hexagonal TaMo$_{3}$C$_{2}$N$_{2}$ [P-6m2], P at the C position, 1 in 8 by r²SCAN → lattice parameter a 2.941 Å, length of lattice vector c 11.44 Å, average distance from the dopant site to its 6 nearest neighbors 2.347 Å, volume change per atom 2.985 %
trigonal Hf$_{3}$ZrSe$_{3}$Te$_{5}$ [P3m1], Cl at the Te position (site 1 of 5), 1 in 20 by r2SCAN+D3(BJ) → lattice parameter a 3.880 Å, length of lattice vector c 26.30 Å, average distance from the dopant site to its 3 nearest neighbors 2.710 Å, volume change per atom -0.760 %
YAuSi [P63mc] by r²SCAN → lattice parameter a 4.253 Å, length of lattice vector c 7.915 Å; vs experimental value: a = 4.288, c = 7.546 Å (diffraction)
ZrSi2O6 [C2/c], S substituting for O (site 3 of 3), 1 in 24 by HSE06 → lattice parameter a 10.07 Å, cell length b 9.112 Å, length of lattice vector c 5.496 Å, average distance from the dopant site to its 2 nearest neighbors 2.083 Å, volume change per atom 2.732 %
cubic Fe$_{7}$Al$_{4}$Ge$_{6}$ [Im-3m], Hg at the Al position, 1 in 8 by GGA-PBEsol → lattice parameter a 7.665 Å, average distance from the dopant site to its 12 nearest neighbors 2.761 Å, volume change per atom 1.514 %
rhombohedral CaAl$_{2}$B$_{2}$O$_{7}$ [R32] by r²SCAN → lattice parameter a 4.802 Å, length of lattice vector c 23.60 Å
delafossite AgInO$_{2}$, Sb at the Ag position, 1 in 7 by r²SCAN → lattice parameter a 3.281 Å, length of lattice vector c 19.20 Å, average distance from the dopant site to its 2 nearest neighbors 2.192 Å, volume change per atom 1.166 %
triclinic ZrTi$_{2}$V$_{3}$C$_{6}$ [P-1] by r²SCAN → lattice parameter a 3.041 Å, cell length b 5.279 Å, length of lattice vector c 8.038 Å